DFT results

According to r2SCAN, K2CdSnS4 (100) (space group C2, no. 5) (slab thickness = 7.1 Å) has an E_vac − E_VBM of 5.88 eV.
According to WC, In_Ta in Ta2O5 (space group Pmmn, no. 59) (25% In doping) (remark: doubtful: the moment doesn't fit the electron count, so bands are partly filled on this k-mesh) has a total spin magnetic moment of the cell of 1.437 Bohr magnetons and a highest spin magnetic moment among all atomic sites of 0.461 Bohr magnetons.
At the LDA level, Bi_Sn in PtCuZn3Sn2 (space group P63/mmc, no. 194) (substituted fraction x = 1/12) shows a mean density of states in a window of roughly ±0.4 eV centred on EF of 0.275 states/eV per atom.
At the r2SCAN+rVV10 level, V_Rb⁰ (6-fold site) in Rb4MnBr6 (space group R-3c, no. 167) (cell size N_atoms = 44) shows a total spin magnetic moment of the cell of 19 Bohr magnetons and a highest spin magnetic moment among all atomic sites of 4.577 Bohr magnetons.
According to N12, Ba_Sr (site 2 of 2) in Sr3ScTa2O9 (space group P-3m1, no. 164) (substituted fraction x = 1/6) (remark: doubtful: it includes the strain energy of another functional's geometry) has a ΔE_sub of -0.17 eV.
According to r2SCAN, V4Fe4Ir5 (100) (space group I4/m, no. 87) (slab thickness = 9.4 Å) (remark: doubtful) has a surface energy per unit area of 2.14 J/m².
According to PBEsol, LuFe4Ge2 (space group P42/mnm) has a magnetic moment per atom of 0.52 μB/atom.
According to r2SCAN, V_Sc⁰ (site 2 of 3) in Sc5SiTe5 (space group P-1, no. 2) (cell size N_atoms = 33) has a mean density of states in a window of roughly ±0.4 eV centred on EF of 0.167 states/eV per atom.
At the LDA level, the (100) surface of UAs2 (space group P4/nmm) (3.9 Å film) shows a calculated smallest valence-to-conduction band gap at the same k-point of 0.426 eV.
According to LDA, Hf_U in USbTe (space group P4/nmm, no. 129) (substituted fraction x = 1/8) has a mean density of states in a window of roughly ±0.4 eV centred on EF of 2.097 states/eV per atom, a spin polarisation in the vicinity of the Fermi level of 84.18 %, a total spin magnetic moment of the cell of 17.91 Bohr magnetons and a highest spin magnetic moment among all atomic sites of 2.345 Bohr magnetons.
According to HSE06, the (110) surface of Al2GeTe (space group I-42d) (19.0 Å film) has an E_vac − E_VBM of 5.20 eV.
According to PBEsol+DMFT, Cd substituting for Pt in L12 Fe3Pt (space group Pm-3m) (1 in 8) has a maximum PM-phase persistent d-shell moment of 1.984 Bohr magnetons and a highest instantaneous on-site magnetic moment of the d electrons of 2.483 Bohr magnetons.
At the LDA level, UMn4P2 (001) (space group P42/mnm, no. 136) (slab thickness = 7.1 Å) (remark: doubtful) shows an electron work function of 4.20 eV.
At the PET-OMat-S (machine-learned potential) level, Li_i⁰ in Hf4S3Se4Te (space group Pm, no. 6) (24-atom simulation cell, with respect to the elemental phases) (remark: doubtful: it includes the strain energy of another functional's geometry) shows a formation energy of -1.43 eV.
At the PBEsol level, Sb substituting for Te in Rb2TeCl6 (space group I4/m) (1 in 4) shows a calculated largest spacing between adjacent energy levels near the Fermi level of 1.599 eV and a calculated electronic gap between occupied and empty levels of 0.146 eV. Experiment gives undoped Rb2TeCl6 (Fm-3m) an optical gap of 2.38 eV (300 K, diffuse reflectance).
At the PET-OMAD-S (machine-learned potential) level, KLiTlSb (space group R3m, no. 160) shows a formation energy per atom of -0.38 eV atom⁻¹.
According to HSE06, the (100) surface of Zr2Sb (space group I4/mmm) (4.1 Å film) has a calculated bandgap energy of 0.00 eV.
According to vdW-DF, SrPdSi (space group P213) has a mean density of states in a window of roughly ±0.4 eV centred on EF of 0.311 states/eV per atom.
According to HSE06, a neutral Pd vacancy in Sr2Pd4Zn5 (space group Fmmm) (33-atom cell) has a mean density of states in a window of roughly ±0.4 eV centred on EF of 0.315 states/eV per atom.
At the MS1 level, KAuCl2 (11-20) (space group P63/mmc, no. 194) (slab thickness = 5.0 Å) shows an E_vac − E_VBM of 6.28 eV.
According to r2SCAN, MgZn2Se3 (100) (space group I-4m2, no. 119) (slab thickness = 10.1 Å) has a conduction band minimum below the vacuum level of 3.53 eV.
At the OFR2 level, Ga4AlAsSb4 (space group R3m, no. 160) shows a mean density of states in a window of roughly ±0.4 eV centred on EF of 0.051 states/eV per atom.
At the BLYP level, Sc2AlIn3Te8 (space group C2/m, no. 12) shows a mean density of states in a window of roughly ±0.4 eV centred on EF of 0.400 states/eV per atom.
According to HSE12s, Mo_Fe in CaFeNiSi2 (space group I-4m2, no. 119) (substituted fraction x = 1/5) has a mean density of states in a window of roughly ±0.4 eV centred on EF of 0.296 states/eV per atom.
According to LDA, Pd_Si⁰ (next to 4 Ni, 4 Pd and 1 Pt) in PtPdNi2Si2 (space group P4mm, no. 99) (cell size N_atoms = 24) has a mean density of states in a window of roughly ±0.4 eV centred on EF of 0.496 states/eV per atom.
According to LDA, Co6LiZnGa4 (space group I4/mmm, no. 139) has a calculated bandgap energy of 0.00 eV.
At the r2SCAN level, HgGeSe (110) (space group Pmn21, no. 31) (slab thickness = 6.6 Å) shows a calculated smallest valence-to-conduction band gap at the same k-point of 1.131 eV.
According to LDA, Ga2BAs3 (100) (space group I-4m2, no. 119) (slab thickness = 5.6 Å) (remark: doubtful: it includes the strain energy of another functional's geometry) has a surface energy per unit area of 0.91 J/m².
At the r2SCAN+SOC level, a neutral Cu vacancy in AgCu6 (space group R-3) (28-atom cell) shows a mean density of states in a window of roughly ±0.4 eV centred on EF of 0.298 states/eV per atom.
At the PBEsol level, V_Al⁰ (6-fold site) in Sr5Al5Sn (space group P-6m2, no. 187) (44-atom simulation cell, with respect to the elemental phases) shows a formation energy of 1.64 eV.
According to PBEsol, Fe_Sn⁰ in FePd9Sn2 (space group P4/mmm, no. 123) (24-atom simulation cell, with respect to the elemental phases) has a formation energy of 2.04 eV.
At the HSE06 level, vanadium substituting for Nb (next to 12 Co, 1 Nb and 3 W) in TaNb2WCo8 (space group P3m1, no. 156) (substituted fraction x = 1/6) (remark: doubtful: it includes the strain energy of another functional's geometry) shows a ΔE_sub of 0.38 eV.